Calculated properties

crystal	space group	case	method	remark	result	observed
NaLi7O4	R-3m	-	MACE-MPA-0 (machine-learned potential)	-	C11 70.82 GPa; C12 41.52 GPa; C13 17.12 GPa; C33 84.68 GPa; C44 9.03 GPa	-
HfSeTe	-	sheet, +1.2% biaxial strain in its plane	DFT-PBE	-	electron affinity (EA) 4.72 eV	-
La₄N₂O₃	Pnnm	-	DFT-PBE	-	ρ 6.579 g/cc; average nearest-neighbor distance 2.409 angstrom; length of lattice vector a 5.918 angstrom; lattice constant b 14.55 angstrom; lattice parameter c 3.703 angstrom; average distance from the O site to the atoms in its nearest-neighbour shell 2.645 angstrom	-
Al₂TaNbO₈	C2	-	DFT (r2SCAN)	-	mean Al-site bond distance (CN = 8) 2.187 angstrom	-
GaAlN₂	R3m	+3% biaxial strain in the (0001) plane	DFT (r2SCAN)	without LO-TO splitting	maximum zone-center phonon frequency (no LO-TO splitting) 709 cm^-1	-
Y₂PTe₂S	P-3m1	-	DFT-PBE	-	volume 24.6 Å³ per atom	-
potassium trifluorocobaltate(II)	P4/mmm	-2% uniaxial strain along [100]	SevenNet-l3i5 (machine-learned potential)	-	volume 13.6 Å³ per atom	unstrained KCoF3 (Pm-3m): volume 13.49 Å³/atom (diffraction)
MnZrO₃	R3c	-	MACE-MPA-0 (machine-learned potential)	without LO-TO splitting	maximum zone-center phonon frequency (no LO-TO splitting) 691 cm^-1	-